First-principles data

With PET-OMAD-S (machine-learned potential), we obtain for Rb4CuAgP2 (#38) (2 + 2 superlattice) a volume of 29.2 Å³/atom.
Calculations on LaAuIn3 (#107) with vdW-DF3-opt1 yield a volume of 25.0 Å³/atom.
With LDA, we obtain for bromargyrite (silver bromide) a volume of 22.2 Å³/atom. Experimentally, it has a volume of 24.04 Å³/atom (diffraction).
With r²SCAN, we obtain for ZrNbMo2SiGe (#4) (2 + 2 superlattice) a volume of 16.5 Å³/atom.